DFT results

Task: estimate the GLLB-SC result for urea (CH4N2O) (P-42_1m) (at 1 GPa).
Answer: hole eff. mass (directional harmonic avg.) 5.191 m_0

Task: estimate the SevenNet-0 (machine-learned potential) result for Ti5BSn3 (P6_3/mcm).
Answer: cell volume per atom 17.3 Å³ per atom

Q: What does PBEsol give for mercury tungstate (Cmcm) (remark: without LO-TO splitting)?
A: The highest-frequency Γ mode without LO–TO splitting is 899 cm⁻¹.
In the lab, HgWO4 (C2/c) shows a highest zone-centre phonon of 924 cm⁻¹ (powder, Raman scattering at ambient pressure).

Task: estimate the PBEsol result for MgZn2 (C2/c) ((001)-plane biaxial strain: +1.5%, cell clamped out of plane) (remark: doubtful).
Answer: mean in-plane normal stress in the tension-positive convention 2.037 GPa

Task: estimate the HSEsol result for RhPt8 (I4/mmm) (-0.75% uniaxial strain along [001]).
Answer: calculated E_gap 0.00 eV

Q: What does PBEsol give for Sr2ZrAu3Sb4 (P-4m2)?
A: The cell volume per atom is 25.5 Å³ per atom.

Task: estimate the TM result for silver(II) fluoride (Cmce) (+1.5% biaxial strain parallel to (010)).
Answer: DOS near EF (about ±0.2 eV) 0.539 states/eV per atom

Q: What does HSE06 give for Ni11Si5 (Pm-3m)?
A: The cell volume per atom is 10.6 Å³ per atom.

Q: What does r2SCAN give for CoPt3 (Pm-3m)?
A: The formation energy per atom is -0.15 eV/atom.

Task: estimate the PET-MAD-S 1.6 (machine-learned potential) result for rock-salt PbTe (Fm-3m).
Answer: elastic-constant Debye temperature TD 160.9 K
Experimentally, it has a Debye temperature of 130 K (calorimetric, average over 20-260 K).

Task: estimate the MEAM (force field) result for Mn2Fe3Ni5 (P4/mmm).
Answer: elastic stiffness constant C44 74.91 GPa, Poisson's ratio (Voigt–Reuss–Hill average) 0.326, aggregate compressional wave velocity VP 5.649 km s⁻¹, polycrystalline shear wave velocity 2.869 km s⁻¹ and elastic-constant Debye temperature TD 423.2 K

Task: estimate the HSE06 result for Ga4BP5 (R3m) (at 9 GPa).
Answer: a 3.635 Å, lattice parameter c 45.08 Å, density ρ 4.293 g/cm3, mean nearest-neighbour (NN) spacing 2.187 Å, shortest Ga–neighbor distance in the first coordination shell 2.262 Å and longest center-to-vertex distance in the Ga coordination polyhedron 2.298 Å

Q: What does OFR2 give for GaMnIr2 (P4/mmm) (++− spin pattern)?
A: The DOS near EF (about ±0.4 eV) is 0.455 states/eV per atom, the spin polarization P close to the Fermi level is 26.42 %, the largest local spin magnetic moment μ_spin is 3.552 μB and the relative total energy (ferromagnetic start = 0) is 21.45 meV per Mn atom.

Q: What does PBEsol give for Pd6Se (R-3m) (uniaxial strain ∥ [1-100]: +1%)?
A: The ΔE vs. the undeformed cell is -0.070 meV per atom and the uniaxial stress (tension positive) is -0.138 GPa.

Q: What does HSE06+D3(BJ) give for NbSnPtSe6 (R3) (at 1 GPa)?
A: The DOS near EF (about ±0.2 eV) is 0.268 states/eV per atom.

Task: estimate the SOGGA11 result for Ru2Co11NiZn2 (I4/mmm) (-1% biaxial strain parallel to (001)).
Answer: DOS near EF (about ±0.4 eV) 1.643 states/eV per atom, spin polarization P close to the Fermi level -21.11 % and largest local spin magnetic moment μ_spin 1.245 μB

Task: estimate the WC result for Hg2MgSSe2 (P-3m1) (with the lattice vectors of Cd2MgSSe2).
Answer: DOS near EF (about ±0.2 eV) 0.396 states/eV per atom

Q: What does PBEsol give for LaScAl2O6 (P-3m1)?
A: The formation energy per atom is -3.20 eV/atom.

Task: estimate the r2SCAN result for Mo3Pt4Co (Cmm2).
Answer: DOS near EF (about ±0.2 eV) 0.812 states/eV per atom, Voigt–Reuss–Hill shear modulus 99.28 GPa, isotropic Young's modulus in the Voigt–Reuss–Hill (VRH) scheme 265.3 GPa, Poisson's ratio (Voigt–Reuss–Hill average) 0.336, aggregate compressional wave velocity VP 5.040 km s⁻¹ and polycrystalline shear wave velocity 2.503 km s⁻¹

Q: What does LAK give for alpha-tin monosulfide (Pnma) (-1.6% biaxial strain parallel to (001))?
A: The effective mass of electrons is 0.33 m_0.
In the lab, unstrained SnS (Pnma) shows an electron mass of 0.45 m_e (density-of-states, approximate).

Task: estimate the SevenNet-0 (machine-learned potential) result for BaHgPb (P6_3/mmc).
Answer: cell volume per atom 36.2 Å³ per atom

Task: estimate the PET-OMat-S (machine-learned potential) result for Ag3Ge (P6_3/mmc).
Answer: formation energy per atom 0.08 eV/atom

Task: estimate the HSE06 result for Sn3Pb3S2Te4 (Pm) (+1% uniaxial strain along [100]).
Answer: longest center-to-vertex distance in the Sn coordination polyhedron 3.554 Å

Task: estimate the PBEsol result for cubic SnTiO3 (Pm-3m) (initialized in Pm-3m symmetry).
Answer: density ρ 5.998 g/cm3, mean nearest-neighbour (NN) spacing 2.113 Å, a 3.902 Å and shortest Sn nearest-neighbor distance 2.759 Å

Task: estimate the WC result for ScNbRuIn (P4mm) (uniaxial strain ∥ [100]: +1.6%).
Answer: DOS near EF (about ±0.2 eV) 0.823 states/eV per atom and average electron speed at the Fermi level 2.321 10⁵ m/s

Q: What does HSE06 give for TiMoPt4Ag2 (P-4m2)?
A: The cell volume per atom is 15.8 Å³ per atom.

Q: What does r2SCAN give for ZrMn2Cu3 (P4/mmm) (with the lattice vectors of ZrMn2Zn3)?
A: The DOS near EF (about ±0.4 eV) is 0.702 states/eV per atom, the spin polarization P close to the Fermi level is 5.84 % and the largest local spin magnetic moment μ_spin is 3.890 μB.

Task: estimate the MS0 result for Sr2InAg4Ga3 (P-4m2).
Answer: DOS near EF (about ±0.2 eV) 0.438 states/eV per atom

Task: estimate the r2SCAN result for KPH (P1) (remark: doubtful: this method may have relaxed the cell to another structure than the given one).
Answer: effective mass of electrons 0.52 m_0

Task: estimate the HSE06 result for V2TaGe6 (C222).
Answer: formation energy per atom -0.20 eV/atom

Task: estimate the MACE-MPA-0+D3(BJ) (machine-learned potential) result for HfZr3S8 (P-4m2).
Answer: min. optical phonon freq. at Γ (imag. as negative) -28.15 cm⁻¹

Q: What does vdW-DF-cx give for potassium hexafluoroiridate(IV) (P-3m1)?
A: The cell volume per atom is 14.9 Å³ per atom.
In the lab, it shows a volume of 15.00 Å³/atom (diffraction).